Simulation summary

At the PET-OMAD-S (machine-learned potential) level, Al₂NiRu (Fm3̄m) shows a cell volume per atom of 12.4 Å³/atom.
At the PBEsol level, Al4PAs3 (I-42m) shows a cell volume per atom of 22.3 Å³/atom.
In experiments on unstrained ZnO (P63mc), the volume is 11.80 Å³/atom (diffraction). At the PET-OMat-S (machine-learned potential) level, ZnO (F-43m) (+0.75% biaxial strain in the (001) plane) shows a cell volume per atom of 12.4 Å³/atom.
Measurements on Os (P63/mmc) at ambient pressure find a volume of 13.98 Å³/atom (diffraction). At the PBEsol level, Os (P63/mmc) (at 1.5 GPa) shows a cell volume per atom of 13.8 Å³/atom.
Experimentally, ZnF2 (P42/mnm) at ambient pressure has a volume of 11.55 Å³/atom (diffraction). According to PET-MAD-S 1.6 (machine-learned potential), rutile-type ZnF₂ (at a pressure of 16 GPa) has a cell volume per atom of 10.3 Å³/atom.
Experimentally, La (Fm-3m) at ambient pressure has a volume of 37.13 Å³/atom (diffraction). According to r2SCAN, hcp La (P6₃/mmc) (at a pressure of 8 GPa) has a cell volume per atom of 29.1 Å³/atom.
Measurements on Li2CN2 (I4/mmm) find a volume of 11.78 Å³/atom (diffraction). At the LDA level, Li₂CN₂ (I4/mmm) shows a cell volume per atom of 11.2 Å³/atom.
Experimentally, Sn (Fd-3m) has a volume of 34.19 Å³/atom (diffraction). At the GFN1-xTB (tight binding) level, alpha-Sn (Fd3̄m) shows a cell volume per atom of 34.4 Å³/atom.
According to PBEsol, Al₂GaP₂Sb (I4̄m2) has a cell volume per atom of 23.0 Å³/atom.
As measured, Mg2CaSb2 (P-3m1) has a volume of 28.51 Å³/atom (diffraction). According to WC, Mg₂CaSb₂ (P3̄m1) has a cell volume per atom of 28.0 Å³/atom.
According to PET-OMAD-S (machine-learned potential), MoTiN₂ (P6̄m2) has a cell volume per atom of 9.6 Å³/atom.
At the PBE level, zincblende SnGe shows a cell volume per atom of 30.0 Å³/atom.
According to MACE-MPA-0 (machine-learned potential), ZrSiC₂ (P3m1) (-4.5% (0001) biaxial strain) has a cell volume per atom of 12.9 Å³/atom.
At the vdW-DF-cx level, TiAl (P6₃/mmc) shows a cell volume per atom of 16.6 Å³/atom.
Measurements on ZnSe (F-43m) find a volume of 22.76 Å³/atom (diffraction). At the Stillinger-Weber (force field) level, ZnSe shows a cell volume per atom of 22.8 Å³/atom.
As measured, ZnS (F-43m) has a volume of 19.78 Å³/atom (diffraction). According to PBE, zincblende ZnS has a cell volume per atom of 20.1 Å³/atom.
In the lab, MgH2O2 (P-3m1) shows a volume of 8.15 Å³/atom (diffraction). At the PBEsol+D3(BJ) level, brucite MgH2O2 (P-3m1) shows a cell volume per atom of 7.6 Å³/atom.
In the lab, unstrained CdF2 (Fm-3m) shows a volume of 13.03 Å³/atom (diffraction). According to PET-MAD-S 1.6 (machine-learned potential), fluorite CdF₂ (Fm3̄m) (uniaxially strained by -1% along [001]) has a cell volume per atom of 12.9 Å³/atom.
Experimentally, NaAlSi (P4/nmm) at ambient pressure has a volume of 21.03 Å³/atom (diffraction). According to r²SCAN+rVV10, NaAlSi (P4/nmm) (at 4 GPa) has a cell volume per atom of 18.9 Å³/atom.
According to PBEsol, Al₄Sb₃P (P4̄3m) has a cell volume per atom of 26.8 Å³/atom.
At the PBE level, Sn₂Ni₂TiZr (P4̄m2) shows a cell volume per atom of 18.4 Å³/atom.
In the lab, unstrained Ca (Fm-3m) shows a volume of 43.63 Å³/atom (299 K, diffraction). At the PBEsol level, α-Ca (-4.5% (001) biaxial strain) shows a cell volume per atom of 38.9 Å³/atom.
According to PBEsol, D022 TiAl3 (I4/mmm) has a cell volume per atom of 15.6 Å³/atom.
Experiment gives unstrained GaAs (F-43m) a volume of 22.59 Å³/atom (diffraction). According to PBEsol, GaAs (uniaxially strained by +1.2% along [110]) has a cell volume per atom of 22.9 Å³/atom.